First-principles data

1. NbPtSe2Te2 (P2/m): rev-vdW-DF2 density of states within about 0.2 eV of the Fermi level 0.708 states/eV per atom
2. scandium orthoaluminate (R3c), (0001) biaxial strain, ε = -1.5%: HSEsol calculated band gap 6.8 eV
3. Ta$_{2}$Mo$_{2}$O$_{11}$ (R-3m), +2.25% axial strain in the [11-20] direction: PET-OMat-S+D3(BJ) (machine-learned potential) volume 16 Å³/atom
4. Pb$_{2}$HfSnO$_{6}$ (I4/m), (100) plane strained biaxially by +1.6%, remaining dimensions unchanged: SevenNet-l3i5 (machine-learned potential) energy relative to the unstrained cell 7.934 meV/atom, mean in-plane stress, positive in tension 5.439 GPa
5. ZnLa$_{2}$TiO$_{6}$ (R-3): mBJ calculated smallest direct gap 3.664 eV [measured: ZnLa2TiO6 (P21/c): band gap = 3.9 eV (powder, diffuse reflectance)]
6. thallium monoselenide (Pm-3m): DFT (PBE) formation energy -0.1 eV/atom [measured: TlSe (I4/mcm): formation enthalpy = -61.3 kJ/mol (298 K)]
7. HfTiS$_{2}$Se$_{2}$, 2D form, uniaxially strained by +2.4% along a shortest lattice vector: DFT (PBE) lattice constant a 3.687 Å, lattice constant b 6.198 Å, mean distance to the nearest neighbour 2.515 Å, height between the outermost atoms 2.997 Å, shortest distance from Se to its first shell of neighbours 2.557 Å, longest distance from Se to its first shell of neighbours 2.703 Å
8. Al$_{2}$BN$_{3}$ (P6$_{3}$mc): r2SCAN meta-GGA hole mass (harmonic mean over directions) 0.829 m_e
9. ordered Hf$_{0.5}$Zr$_{0.5}$O$_{2}$ (P-4m2), (001) biaxial strain, ε = +3%: PET-OMat-S (machine-learned potential) volume 12 Å³/atom
10. FeSnAs$_{2}$O$_{8}$ (C2/m): PBE+U formation energy -1.8 eV/atom
11. ZrSi$_{2}$C$_{2}$Sn (P3m1): PET-OMat-S (machine-learned potential) formation energy 0.3 eV/atom
12. BiAlO$_{3}$ (R3m): DFT (PBEsol) formation energy -2.1 eV/atom
13. In$_{2}$NP (P3m1), under +2.25% shear between [11-20] and [0001]: DFT (PBEsol) density of states within about 0.2 eV of the Fermi level 0.127 states/eV per atom, energy relative to the unstrained cell 0.843 meV/atom, shear stress 0.602 GPa
14. K$_{2}$MgH$_{4}$ (I4/mmm), (001) biaxial strain, ε = +3.6%: GW (G0W0 from PBE) calculated band gap 5.6 eV
15. moly disulfide, 2D form: DFT (PBEsol) electron affinity 4.1 eV
16. ruthenium tetraoxide (C2/c), (100) biaxial strain, ε = -1.5%: HSEsol calculated smallest direct gap 3.520 eV